Simulation summary

| Formula | Symmetry | Case | experiment | Theory | Remark | Result |
|---|---|---|---|---|---|---|
| HfNb₂C₃ | C2/m | ordered, space group C2/m, 44% unlike pairs | - | LDA (VWN) | - | calculated energy gap 0.00 eV |
| PdPt₂NiSi₄ | Pm | under +3% shear between [001] and [100] | - | r²SCAN | - | density of states within about 0.2 eV of the Fermi energy 0.260 states/eV per atom; strain energy 4.467 meV atom⁻¹; shear stress 3.354 GPa |
| AuNi3Ag2Sn2 | Pmm2 | - | - | GGA-PBEsol | - | density of states within about 0.2 eV of the Fermi energy 0.560 states/eV per atom |
| CrB-type CaSi | - | uniaxially strained by -1% along [010] | - | GGA-PBE | - | density of states within about 0.2 eV of the Fermi energy 0.441 states/eV per atom; Fermi velocity averaged over the Fermi surface 3.648 10⁵ m/s; strain energy 0.634 meV atom⁻¹; uniaxial normal stress (compression negative) -0.850 GPa |
| CsRbHfCl₆ | F4̄3m | - | - | WC | doubtful: it includes the strain energy of another functional's geometry | ΔH_f -2.07 eV/atom |
| GaAl₃N₄ | Pm | under +1.2% shear between [100] and [010] | Al0.75Ga0.25N (alloy, wurtzite, P63mc): band gap 5.25 eV (film, 300 K, deep-UV photoluminescence) | HSE06+D3(BJ)-ATM | - | calculated energy gap 4.89 eV |
| Al3InP4 | P-43m | - | - | PBE+D3(BJ) | - | volume 21.7 Å³/atom |
| rock salt PbTe | - | - | highest zone-centre phonon 31.46 cm⁻¹ (rocksalt, 296 K, inelastic neutron scattering) | GGA-PBEsol | without LO-TO splitting | ω_max(Γ) 46 1/cm |
| SnSi₃ | P4̄m2 | uniaxially strained by +1.5% along [110] | - | PET-OMat-S (machine-learned potential) | - | lowest optical-branch frequency at the BZ center (negative for an imaginary mode) 98.76 1/cm |
| Hg₂STe | P3m1 | - | - | GGA-PBEsol | doubtful | mean nearest-neighbour (NN) spacing 2.621 Å |
| CaY | Pm-3m | -3% uniaxial strain along [110] | - | PET-MAD-S 1.6 (machine-learned potential) | - | lowest optical-branch frequency at the BZ center (negative for an imaginary mode) 169.6 1/cm |
| TaReAl10 | P312 | - | - | PET-OMat-S (machine-learned potential) | - | VRH shear modulus G 89.49 GPa; VRH Young's modulus 214.8 GPa; c11 222.4 GPa; c12 54.86 GPa; c13 69.91 GPa; c33 244.2 GPa |
| Nb4CN3 | Cmmm | +4.5% shear strain between [001] and [100] | - | GGA-PBEsol | - | density of states within about 0.2 eV of the Fermi energy 0.402 states/eV per atom |
| Sr₂TiSnO₆ | Fm3̄m | - | - | vdW-DF-C09 | - | electron effective mass 0.46 m_e |
| Ba3Zr2SnO9 | P4/mmm | at 4 GPa | - | r²SCAN | - | electron effective mass 0.46 m_e |
| NaBiS₂ | R3̄m | uniaxially strained by +2% along [112̄0] | - | GGA-PBEsol | - | c lattice constant 20.04 Å; D_calc 5.193 g/cc; mean nearest-neighbour (NN) spacing 2.839 Å; smallest first-neighbour distance of sulfur 2.819 Å; maximum first-shell bond length around sulfur 2.926 Å; mean lateral strain ε_lat -0.567 % |
| WSSe | P6̄m2 | - | WSSe (alloy, P63/mmc): optical gap 1.77 eV (1 layer, micro-photoluminescence peak) | GW (G₀W₀@LDA) | doubtful | calculated minimum direct band gap 1.525 eV |
| LiScV₂O₇ | C2 | - | - | r²SCAN | - | net magnetic moment μ 0.00 μB/atom |
| PbCdSeTe | R3m | ε_biax = +1.2% in the (101̄0) plane | - | GGA-PBE | - | c lattice constant 21.54 Å; D_calc 7.375 g/cc; mean nearest-neighbour (NN) spacing 2.988 Å; smallest first-neighbour distance of tellurium 3.045 Å; maximum first-shell bond length around tellurium 3.255 Å; strain perpendicular to the (101̄0) plane -1.159 % |
| hcp Y | P6₃/mmc | - | volume 33.79 Å³/atom (diffraction) | PET-OMat-S (machine-learned potential) | - | volume 32.9 Å³/atom |
| Pd₂Ni₆Ge₇Si | Pm | - | - | r²SCAN | - | lattice parameter a 5.438 Å; b 3.449 Å; c lattice constant 11.80 Å; D_calc 8.263 g/cc; mean nearest-neighbour (NN) spacing 2.351 Å; interaxial angle β in the conventional cell 90.27 deg |
| In₃Ni₂ | P3̄m1 | - | - | GGA-PBE | - | ρ_0 × λ (∥ c) 19.51 10⁻¹⁶ Ω m² |
| AlBAs₂ | C2/m | - | - | LDA | doubtful: it relaxed to a cell whose proportions differ from the given one's by over 8% | ΔH_f 0.12 eV/atom |
| LuF₃ | P3̄c1 | uniaxially strained by +2.4% along [0001] | - | PBE+D3 | doubtful | hole effective mass (harmonic mean over directions) 3.220 m_e |